Mo$_{4}$Re (space group C2/m), -0.5% isotropic strain within the (001) plane by PET-OMat-S (machine-learned potential) => cell volume per atom 15.6 Å^3/atom
zincblende gallium bismuthide, -2% isotropic strain within the (110) plane by PET-MAD-S 1.6 (machine-learned potential) (remark: without LO-TO splitting) => highest Γ-point phonon frequency 197 cm^-1
GeSiN2O (space group P21), -0.75% biaxial strain in the (100) plane by r²SCAN => cell volume per atom 12.7 Å^3/atom
Al$_{2}$Ti (space group Cmmm) by PET-OMAD-S (machine-learned potential) => cell volume per atom 15.6 Å^3/atom [experiment: volume = 16.09 Å³/atom (diffraction)]
CO2 (space group P3221), at 9 GPa by r²SCAN => enthalpy difference with respect to the P6222 structure -225.8 meV/atom
BGaP$_{2}$ (space group R3m) by GGA-PBEsol => hole conductivity effective mass (directional harmonic mean) 0.258 m_0, isotropic shear modulus μ (Hill approximation) 80.80 GPa, Hill Young's modulus E$_{H}$ 195.2 GPa, c$_{11}$ 212.8 GPa, c$_{12}$ 51.56 GPa
As$_{4}$K$_{2}$S$_{7}$ (space group C2/c), fixed K$_{2}$Sb$_{4}$S$_{7}$ cell by MS2 => conduction-band effective mass 0.90 m_0
AlAs$_{2}$Br$_{2}$V (space group I$\bar{4}$m2), +3% (001) biaxial strain, out-of-plane dimension fixed by GGA-PBEsol (remark: doubtful) => density of electronic states g(E) within roughly 0.2 eV on either side of the Fermi level 1.105 states/eV per atom, strain energy 18.46 meV/atom, avg. in-plane stress (+ = tension) 3.951 GPa
MoS$_{4}$Ta (space group P$\bar{6}$m2), +0.75% isotropic strain within the (0001) plane by PBEsol+SOC => calculated band-gap energy 0.00 eV
Ge$_{2}$SSe$_{3}$Sn$_{2}$ (space group Pm), +0.8% isotropic strain within the (001) plane by PBE0 => calculated lowest direct band-gap energy E$_{dir}$ 1.943 eV
T-lanthanum cuprate (space group I4/mmm), +1% isotropic strain within the (001) plane by GGA-PBE => cell volume per atom 13.9 Å^3/atom [experiment: unstrained La2CuO4 (Cmce): volume = 13.58 Å³/atom (diffraction)]
ScGaAl2N4 (space group Pm), +1.6% biaxial strain in the (001) plane by GGA-PBE => hole conductivity effective mass (directional harmonic mean) 3.228 m_0, strain energy 5.427 meV/atom, avg. in-plane stress (+ = tension) 4.631 GPa
NiFe (space group Pm-3m) by WC => cell volume per atom 11.2 Å^3/atom [experiment: NiFe (P4/mmm): volume = 11.49 Å³/atom (diffraction)]
MnFeCo2Ni4 (space group Pmm2) by MEAM (force field) => cell volume per atom 11.3 Å^3/atom
O$_{4}$TiW (space group Cmmm) by PBE+rVV10L => density of electronic states g(E) within roughly 0.2 eV on either side of the Fermi level 0.603 states/eV per atom
sulfur (S) (space group Pm$\bar{3}$m), uniaxially strained by +1% along [111] by TPSS (remark: doubtful: the k-mesh, or the interpolation on it, may be too coarse) => strain energy -0.393 meV/atom, σ$_{uniaxial}$ (tensile > 0) -0.253 GPa
Al$_{2}$As$_{5}$In$_{3}$ (space group I$\bar{4}$m2) by GGA-PBEsol => D$_{calc}$ 4.942 g/cm^3, mean NN distance 2.550 Å, lattice parameter a 4.188 Å, lattice parameter c 29.61 Å, average of the 4 shortest interatomic distances from the As site 2.566 Å
rocksalt magnesium sulfide, +2% (001) biaxial strain, out-of-plane dimension fixed by GGA-PBEsol => mean NN distance 2.590 Å, shortest S–neighbor distance in the first coordination shell 2.590 Å, maximum first-shell S–neighbour separation r$_{max}$ 2.642 Å
CdMn$_{3}$Zn$_{2}$ (space group Cmmm) by GGA-PBEsol => density of electronic states g(E) within roughly 0.2 eV on either side of the Fermi level 0.842 states/eV per atom, spin polarisation of the electronic states near the Fermi level -51.48 %, maximum local spin moment 2.993 μB
PbMgF4 (space group Pmn21) by r²SCAN (remark: doubtful: it includes the strain energy of another functional's geometry) => formation energy -3.06 eV/atom
Ba$_{2}$O$_{6}$RuSn (space group P4/mmm) by GGA-PBE => density of electronic states g(E) within roughly 0.2 eV on either side of the Fermi level 0.330 states/eV per atom, spin polarisation of the electronic states near the Fermi level -21.36 %, maximum local spin moment 1.294 μB
Mo$_{3}$S$_{8}$Ta (space group Imm2), +1.5% isotropic strain within the (010) plane by LDA => cell volume per atom 17.5 Å^3/atom
NaSbTe$_{2}$ (space group R$\bar{3}$m), uniaxially strained by +3.6% along [0001], zero transverse strain by GLLB-SC (remark: doubtful) => hole conductivity effective mass (directional harmonic mean) 0.705 m_0
GePt$_{6}$Si$_{2}$ (space group P$\bar{6}$), +1.5% isotropic strain within the (0001) plane by GGA-PBEsol => cell volume per atom 14.7 Å^3/atom
InN$_{6}$Sc$_{2}$Y$_{3}$ (space group Pm) by PET-MAD-S 1.6+D3(BJ) (machine-learned potential) => cell volume per atom 13.1 Å^3/atom
Al$_{3}$CrO$_{6}$ (space group R3) by GGA-PBE => formation energy -2.74 eV/atom
AlB$_{5}$N$_{6}$ (space group Amm2) by GFN1-xTB (tight binding) (remark: doubtful: it relaxed to a cell whose proportions differ from the given one's by over 8%) => cell volume per atom 10.9 Å^3/atom
Li6SbBi (space group R-3m) by GGA-PBE => hole conductivity effective mass (directional harmonic mean) 0.218 m_0, isotropic shear modulus μ (Hill approximation) 24.34 GPa, Hill Young's modulus E$_{H}$ 57.64 GPa, c$_{11}$ 78.72 GPa, c$_{12}$ 12.24 GPa
Ge$_{3}$Se$_{4}$Sn (space group Pm), uniaxially strained by -2.4% along [010] by HSE => calculated band-gap energy 0.97 eV
PZT 50/50 (Pb$_{2}$ZrTiO$_{6}$) (space group Imm2) by GGA-PBEsol => lowest optical phonon frequency at Γ (imaginary shown as negative) -67.74 cm^-1, mean clamped-ion dielectric constant 6.900, long-wavelength refractive index n$_{∞}$ averaged over polarisation directions 2.627 [experiment: PbZr0.5Ti0.5O3 (alloy, P4mm): refractive index = 2.54 (film, ellipsometry at 633 nm); PbZr0.5Ti0.5O3 (perovskite, P4mm): electronic permittivity = 5.64 (film, spectroscopic ellipsometry)]
Li$_{2}$MgPb (space group Fm$\bar{3}$m), fixed Li$_{2}$CdPb cell by r²SCAN => lowest optical phonon frequency at Γ (imaginary shown as negative) 124.7 cm^-1
beta-FeB (space group Pnma), +0.8% biaxial strain in the (001) plane by LDA => density of electronic states g(E) within roughly 0.2 eV on either side of the Fermi level 0.836 states/eV per atom, spin polarisation of the electronic states near the Fermi level -76.49 %, maximum local spin moment 1.132 μB [experiment: unstrained FeB (Pnma): ordered moment = 1.1 μB (for Fe, 4 K, magnetisation)]